DFT results

Compound & Symmetry & System & Functional & Remark & Result & observed \\
\hline
Ag$_{3}$LiI$_{4}$ & P-43m & Cd replacing Li, 1/4 substitution & HSE03 & - & calculated largest E$_{g}$ near the Fermi energy 1.981 eV; calculated E$_{gap}$ (HOMO-LUMO) 0.000 eV; largest local magnetic moment (spin contribution) 0.215 μB & - \\
Ga2SeS & P-6m2 & P substituting for S, 12.5% P & hybrid DFT (HSE06) & - & calculated largest E$_{g}$ near the Fermi energy 1.503 eV; calculated E$_{gap}$ (HOMO-LUMO) 0.000 eV & - \\
Zn$_{3}$MgS$_{3}$Te & P3m1 & P replacing Te, 1/4 substitution & PBE0 & doubtful & calculated largest E$_{g}$ near the Fermi energy 1.445 eV; net μ$_{spin}$ per cell 0.000 μB; largest local magnetic moment (spin contribution) 0.000 μB & - \\
Li4BaSe2I2 & P4/mmm & - & HSE06@PBE & - & calculated largest E$_{g}$ near the Fermi energy 2.378 eV; calculated E$_{gap}$ (HOMO-LUMO) 2.378 eV & - \\
low cristobalite (silica) & - & - & DFT (PBE) & - & calculated largest E$_{g}$ near the Fermi energy 5.462 eV; calculated E$_{gap}$ (HOMO-LUMO) 5.462 eV & SiO2 (phase not stated): band gap 9.0 eV (300 K) \\
Al$_{4}$TeSe$_{2}$S & P3m1 & at a (0001) biaxial strain of +0.75%, indices referred to the ordered structure's axes & B3LYP & - & calculated largest E$_{g}$ near the Fermi energy 2.105 eV; calculated E$_{gap}$ (HOMO-LUMO) 2.105 eV & - \\
SnSSe & P3m1 & neutral S vacancy (site 2 of 2), supercell of 24 atoms & revPBE+D3(BJ) & - & calculated largest E$_{g}$ near the Fermi energy 0.220 eV; calculated E$_{gap}$ (HOMO-LUMO) 0.220 eV & SnSSe (alloy, P-3m1): band gap 1.59 eV (nanostructure, diffuse reflectance) \\
tungsten sulfoselenide & P-6m2 & neutral S vacancy (site 2 of 2), supercell of 36 atoms & DFT (r2SCAN) & - & calculated largest E$_{g}$ near the Fermi energy 0.473 eV; calculated E$_{gap}$ (HOMO-LUMO) 0.473 eV & WSeS (P3m1): optical gap 1.89 eV (film, 1 layer, 4 K, reflectance contrast and photoluminescence) \\
K$_{2}$GeAs$_{2}$ & C2/c & Se replacing As, 1/12 substitution & DFT (r2SCAN) & doubtful: this method may have relaxed the cell to another structure than the given one & calculated largest E$_{g}$ near the Fermi energy 0.491 eV; calculated E$_{gap}$ (HOMO-LUMO) 0.329 eV & - \\
ZnMgSi$_{2}$N$_{4}$ & P2$_{1}$ & neutral N vacancy (site 1 of 4), supercell of 32 atoms & DFT (r2SCAN) & - & calculated largest E$_{g}$ near the Fermi energy 1.706 eV; calculated E$_{gap}$ (HOMO-LUMO) 0.955 eV & - \\
NbTaLi$_{2}$O$_{6}$ & R3 & Mg replacing Li (site 1 of 2), 1/8 substitution & DFT (PBE) & - & calculated largest E$_{g}$ near the Fermi energy 3.264 eV; calculated E$_{gap}$ (HOMO-LUMO) 0.000 eV & - \\
tin carbide & P6$_{3}$mc & neutral Li in an interstitial position, supercell of 48 atoms & DFT (r2SCAN) & - & calculated largest E$_{g}$ near the Fermi energy 0.994 eV; calculated E$_{gap}$ (HOMO-LUMO) 0.000 eV & - \\
HfTeF$_{2}$ & P4/mmm & Zr replacing Hf, 1/8 substitution & hybrid DFT (HSE06) & - & calculated largest E$_{g}$ near the Fermi energy 0.545 eV; calculated E$_{gap}$ (HOMO-LUMO) 0.545 eV & - \\
zinc blende cadmium sulphide & F-43m & Se replacing S, 1/16 substitution & AM05 & - & calculated largest E$_{g}$ near the Fermi energy 1.215 eV; calculated E$_{gap}$ (HOMO-LUMO) 1.215 eV & undoped CdS (cubic, F-43m): band gap 2.41 eV \\
Na$_{6}$S$_{5}$O & P3 & Sr replacing Na (9-fold site), 1/18 substitution & DFT (PBE) & - & calculated largest E$_{g}$ near the Fermi energy 0.332 eV; calculated E$_{gap}$ (HOMO-LUMO) 0.000 eV & - \\
AlGa$_{4}$As$_{5}$ & I-4 & - & DFT (PBEsol) & - & calculated largest E$_{g}$ near the Fermi energy 0.693 eV; calculated E$_{gap}$ (HOMO-LUMO) 0.693 eV & Al0.2Ga0.8As (alloy, F-43m): band gap 1.76 eV (film, low temperature, -400 mV bias, photocurrent onset) \\
Sn$_{2}$SeS$_{3}$ & - & neutral Sn antisite on the Se site in a sheet, supercell of 36 atoms & HSE06@PBE & - & calculated largest E$_{g}$ near the Fermi energy 1.154 eV; calculated E$_{gap}$ (HOMO-LUMO) 1.154 eV & - \\
BiSb$_{3}$Se$_{3}$Te$_{3}$ & - & neutral Se antisite on the Sb site (next to 3 Se and 3 Te) in a sheet, supercell of 20 atoms & DFT (PBEsol) & - & calculated largest E$_{g}$ near the Fermi energy 0.341 eV; calculated E$_{gap}$ (HOMO-LUMO) 0.000 eV & - \\
ZnS & I-4m2 & neutral Zn vacancy, under -1.2% of biaxial strain in the (001) plane, 32-atom cell & DFT (r2SCAN) & doubtful: the moment doesn't fit the electron count, so bands are partly filled on this k-mesh & calculated largest E$_{g}$ near the Fermi energy 2.544 eV; calculated E$_{gap}$ (HOMO-LUMO) 0.000 eV & undoped ZnS (phase not stated): band gap 3.6 eV (bulk) \\
SnGe2N4 & Cc & - & DFT (PBE) & - & calculated largest E$_{g}$ near the Fermi energy 0.650 eV; calculated E$_{gap}$ (HOMO-LUMO) 0.650 eV & - \\
ScGe2SbTe5 & P3m1 & Al substituting for Ge (site 1 of 2), 1 in 8 & hybrid DFT (HSE06) & - & calculated largest E$_{g}$ near the Fermi energy 0.310 eV; calculated E$_{gap}$ (HOMO-LUMO) 0.037 eV; largest local magnetic moment (spin contribution) 0.189 μB & - \\
KCsTeCl$_{6}$ & F-43m & neutral Cl vacancy, supercell of 36 atoms & hybrid DFT (HSE06) & doubtful & calculated largest E$_{g}$ near the Fermi energy 1.688 eV; net μ$_{spin}$ per cell 1 μB & - \\
SrCaF$_{4}$ & R-3m & Lu replacing Ca, 1/4 substitution & DFT (PBE) & - & calculated largest E$_{g}$ near the Fermi energy 6.374 eV; calculated E$_{gap}$ (HOMO-LUMO) 0.000 eV & - \\
AlGa$_{2}$In$_{2}$As$_{5}$ & Cm & neutral In antisite on the Ga site (site 2 of 2), supercell of 30 atoms & PBE0 & - & calculated largest E$_{g}$ near the Fermi energy 1.274 eV; calculated E$_{gap}$ (HOMO-LUMO) 1.274 eV & - \\